Co3Pt in Pm-3m, no. 221, (111) facet, slab thickness = 4.2 Å
functional: GGA-PBEsol
average nearest-neighbor distance ⟨dNN⟩: 2.416 Å
slab thickness between the outermost nuclei: 2.087 Å
minimum nearest-neighbour distance: 2.380 Å

MgNiO2 in R-3m, (11-20) surface, 4.5 Å film
functional: GGA-PBE
electron affinity (EA): 3.56 eV

YLuCl6 in P-6, no. 174, neutral Cl monovacancy (next to 8 Cl, 2 Lu and 1 Y), periodic cell with 24 atoms
functional: r²SCAN
total spin moment ms of the cell: 1 μ_B
highest spin moment of any atom: 0.201 μ_B

MnFeNi in P3m1, no. 156, (11-20) facet, slab thickness = 3.6 Å
functional: MACE-MPA-0 (machine-learned potential)
surface energy: 2.26 J/m2

wurtzite HgSe, (11-20) facet, slab thickness = 6.5 Å
functional: GGA-PBE
ionisation energy: 5.49 eV
observed: HgSe (F-43m): ionisation energy = 5.8 eV (photoelectric threshold)

Hf2ZrTiO8 in Pm, no. 6, neutral O monovacancy (next to 1 Hf and 2 Zr), vs. pure elements, 24 atoms/cell
functional: GGA-PBEsol
E_f: 5.83 eV

FeTeS in Pmn21, (010) surface, 9.7 Å film
functional: GGA-PBE
remark: doubtful
surface energy: 1.09 J/m2

BaSr2Zr2SnO9 in Cmmm, no. 65
functional: MACE-MPA-0 (machine-learned potential)
remark: doubtful: the cell and its end members may not have kept one structure
energy of mixing ΔE_mix (reference states: Ba3Zr2SnO9 and Sr3Zr2SnO9, both in space group Cmmm): 2.373 meV atom⁻¹

Cd5ZnSe3Te3 in Cm, no. 8
functional: Stillinger-Weber (force field)
volume: 29.8 Å³/atom

ZrMoS4 in Pmma, no. 51, isolated sheet, 1-layer slab
functional: PBE+D3(BJ)
workfunction: 6.11 eV

Na3VO4 in I-42m, no. 121, (100) facet, slab thickness = 7.5 Å
functional: PET-OMat-S+D3(BJ) (machine-learned potential)
surface energy: 1.03 J/m2

w-AlN, (10-10) facet, slab thickness = 8.1 Å
functional: GGA-PBEsol
ionisation energy: 5.76 eV
observed: AlN (P63mc): ionisation energy = 9.5 eV (air-exposed epitaxial film, unchanged after sputter and anneal, synchrotron ARUPS)

cubic BP, Zn at the B position, substituted fraction x = 1/27
functional: GGA-PBEsol
energy of substitution: 2.95 eV

C, substitutional P dopant in a sheet, substituted fraction x = 1/32
functional: GGA-PBEsol
electron affinity (EA): 4.30 eV

WMoSTe3 in P3m1, no. 156, neutral Te monovacancy (site 3 of 3), periodic cell with 24 atoms
functional: PBE0
remark: doubtful: the moment doesn't fit the electron count, so bands are partly filled on this k-mesh
calculated electronic gap between occupied and empty levels: 0.000 eV
total spin moment ms of the cell: 0.500 μ_B
highest spin moment of any atom: 0.288 μ_B

NiCu2 in Immm, no. 71, (100) facet, slab thickness = 5.0 Å
functional: MEAM (force field)
surface energy: 1.55 J/m2

La8O4SeS7 in P1
functional: PBEsol+D3(BJ)
remark: doubtful
me*: 1.49 m₀

TiNbC2 in P4/mmm, no. 123
functional: GGA-PBEsol
volume: 10.5 Å³/atom

Cd2PI in P3m1
functional: PET-OMAD-S+D3(BJ) (machine-learned potential)
formation energy per atom: -0.23 eV per atom

CaH4CdO4 in P2/m, sheet, 2 layers
functional: HSE06@PBE
calculated bandgap energy: 4.36 eV

Ba2ZrTiO6 in P4mm, no. 99, Sr at the Ba position, substituted fraction x = 1/6
functional: LDA
cell length a: 5.666 Å
cell parameter along the c axis: 4.116 Å
mean distance between the dopant and its 12 nearest neighbours: 2.844 Å
relative variation of the volume per atom: -0.787 %

rutile VO2, (001) facet, slab thickness = 4.3 Å
functional: LDA
workfunction: 5.32 eV
observed: VO2 (P21/c): work function = 4.81 eV

MgGeO3 ilmenite, neutral H at an interstitial site, vs. pure elements, 40 atoms/cell
functional: PW91
remark: doubtful: it includes the strain energy of another functional's geometry
E_f: 2.51 eV

hexagonal GaP, (11-20) facet, slab thickness = 3.8 Å
functional: HSE06@PBE
calculated bandgap energy: 2.74 eV
observed: GaP (P63mc): band gap = 2.19 eV (nanostructure, film, 10 K, photoluminescence excitation)